First-principles data

| formula | space group | system | method | result | lab value |
|---|---|---|---|---|---|
| hcp Y | - | - | WC | near-Fermi-level density of states (DOS, window half-width ≈ 0.2 eV) 1.948 states/eV per atom | - |
| hcp Zn | - | - | PBEsol | near-Fermi-level density of states (DOS, window half-width ≈ 0.2 eV) 0.195 states/eV per atom | - |
| TiTaCN | P4/mmm, #123 | - | LDA | near-Fermi-level density of states (DOS, window half-width ≈ 0.2 eV) 0.343 states/eV per atom; mean Fermi velocity ⟨vF⟩ 7.887 10⁵ m/s | - |
| PdAuSnSb | P3m1, #156 | - | WC | near-Fermi-level density of states (DOS, window half-width ≈ 0.2 eV) 0.389 states/eV per atom; mean Fermi velocity ⟨vF⟩ 8.731 10⁵ m/s | - |
| Ca3GeN | Pm-3m, #221 | - | vdW-DF-C09 | near-Fermi-level density of states (DOS, window half-width ≈ 0.2 eV) 0.738 states/eV per atom | - |
| AlB2-type VB2 | P6/mmm | - | r2SCAN | near-Fermi-level density of states (DOS, window half-width ≈ 0.2 eV) 0.380 states/eV per atom; mean Fermi velocity ⟨vF⟩ 5.106 10⁵ m/s; Drude plasma energy ħω_p averaged over directions 6.173 eV; ωp (basal plane) 5.808 eV; Drude plasma energy ħω_p along the c axis 6.846 eV; directionally averaged resistivity–mean free path product 7.227 10⁻¹⁶ Ω m² | - |
| Lu3PbC | Pm-3m | on the lattice of Sc3PbC | PBEsol | near-Fermi-level density of states (DOS, window half-width ≈ 0.2 eV) 0.335 states/eV per atom | - |
| WSiC2 | P-4m2 | - | SCAN | near-Fermi-level density of states (DOS, window half-width ≈ 0.2 eV) 0.653 states/eV per atom; mean Fermi velocity ⟨vF⟩ 4.190 10⁵ m/s | - |
| hexagonal PdTe | - | - | PBE | near-Fermi-level density of states (DOS, window half-width ≈ 0.2 eV) 0.524 states/eV per atom; mean Fermi velocity ⟨vF⟩ 5.635 10⁵ m/s | - |
| Ta | Im-3m | at 4.5 GPa | PBEsol | near-Fermi-level density of states (DOS, window half-width ≈ 0.2 eV) 1.276 states/eV per atom; mean Fermi velocity ⟨vF⟩ 6.275 10⁵ m/s; Drude plasma energy ħω_p averaged over directions 9.291 eV; directionally averaged resistivity–mean free path product 4.055 10⁻¹⁶ Ω m² | Ta (Im-3m) at ambient pressure: plasma energy 6.2 eV |
| TiRu2 | Cmmm | - | SCAN | near-Fermi-level density of states (DOS, window half-width ≈ 0.2 eV) 1.103 states/eV per atom | - |
| AlB2-type MgB2 | - | under uniaxial strain of -1.5% in the [11-20] direction | r2SCAN | near-Fermi-level density of states (DOS, window half-width ≈ 0.2 eV) 0.214 states/eV per atom; mean Fermi velocity ⟨vF⟩ 8.873 10⁵ m/s; Drude plasma energy ħω_p averaged over directions 7.127 eV; directionally averaged resistivity–mean free path product 9.219 10⁻¹⁶ Ω m²; energy relative to the unstrained structure 2.877 meV/atom; σ (uniaxial, tension positive) -6.635 GPa | MgB2 (P6/mmm): plasma energy 6.3 eV (roughly, along c, from the spectral weight below 1.7 eV, at room temperature, by ellipsometry and reflectivity, on a single crystal) |
| CsCl-type TaMo | - | same cell size and shape as WMo | AM05 | near-Fermi-level density of states (DOS, window half-width ≈ 0.2 eV) 0.524 states/eV per atom | - |
| tetragonal CsO2 | I4/mmm | - | r2SCAN+SOC | near-Fermi-level density of states (DOS, window half-width ≈ 0.2 eV) 2.172 states/eV per atom; mean Fermi velocity ⟨vF⟩ 0.886 10⁵ m/s | - |
| RuCu2Al | P-3m1, #164 | - | PBEsol | near-Fermi-level density of states (DOS, window half-width ≈ 0.2 eV) 0.809 states/eV per atom; polycrystalline shear modulus in the Voigt-Reuss-Hill approximation 73.98 GPa; Young's modulus E in the Hill approximation 195.3 GPa; elastic stiffness constant C11 291.1 GPa; elastic stiffness constant C12 162.3 GPa; elastic stiffness constant C13 96.61 GPa | - |
| NaZnSb | P4/nmm, #129 | - | r2SCAN | near-Fermi-level density of states (DOS, window half-width ≈ 0.2 eV) 0.064 states/eV per atom | - |
| CrB-type CaSi | - | +0.8% (001) biaxial strain | PBE+D3 | near-Fermi-level density of states (DOS, window half-width ≈ 0.2 eV) 0.431 states/eV per atom; mean Fermi velocity ⟨vF⟩ 4.007 10⁵ m/s; energy relative to the unstrained structure 1.148 meV/atom; average of the two in-plane principal stresses (tension taken as positive) 0.952 GPa | - |
| HfTiC | R3m, #160 | - | PBEsol | near-Fermi-level density of states (DOS, window half-width ≈ 0.2 eV) 0.575 states/eV per atom; mean Fermi velocity ⟨vF⟩ 3.266 10⁵ m/s | - |
| Cu | - | - | LDA | near-Fermi-level density of states (DOS, window half-width ≈ 0.2 eV) 0.296 states/eV per atom; mean Fermi velocity ⟨vF⟩ 10.98 10⁵ m/s; Drude plasma energy ħω_p averaged over directions 9.114 eV; directionally averaged resistivity–mean free path product 6.527 10⁻¹⁶ Ω m²; polycrystalline shear modulus in the Voigt-Reuss-Hill approximation 70.57 GPa; Young's modulus E in the Hill approximation 189.4 GPa | plasma energy 9.3 eV (bulk), shear modulus 48 GPa (polycrystal, 293 K), Young's modulus 120 GPa (fcc) |
| perovskite-type LaRh3B | - | - | vdW-DF | near-Fermi-level density of states (DOS, window half-width ≈ 0.2 eV) 0.819 states/eV per atom | - |
| hcp Os | - | strained +1.5% in shear between [0001] and [1-100] | PBE | near-Fermi-level density of states (DOS, window half-width ≈ 0.2 eV) 0.615 states/eV per atom; mean Fermi velocity ⟨vF⟩ 7.717 10⁵ m/s; energy relative to the unstrained structure 2.536 meV/atom; shearing stress 3.804 GPa | - |
| NbMoN2 | Imm2, #44 | - | PBEsol | near-Fermi-level density of states (DOS, window half-width ≈ 0.2 eV) 0.358 states/eV per atom; mean Fermi velocity ⟨vF⟩ 4.958 10⁵ m/s; polycrystalline shear modulus in the Voigt-Reuss-Hill approximation 217.1 GPa; Young's modulus E in the Hill approximation 541.6 GPa; Drude plasma energy ħω_p averaged over directions 4.963 eV; directionally averaged resistivity–mean free path product 10.74 10⁻¹⁶ Ω m² | - |
| B2 W0.5Mo0.5 | - | - | PBE | near-Fermi-level density of states (DOS, window half-width ≈ 0.2 eV) 0.514 states/eV per atom; mean Fermi velocity ⟨vF⟩ 6.431 10⁵ m/s; Drude plasma energy ħω_p averaged over directions 7.597 eV; directionally averaged resistivity–mean free path product 7.073 10⁻¹⁶ Ω m² | - |
| L12 TaIr3 | - | - | r2SCAN | near-Fermi-level density of states (DOS, window half-width ≈ 0.2 eV) 0.316 states/eV per atom; mean Fermi velocity ⟨vF⟩ 6.603 10⁵ m/s | - |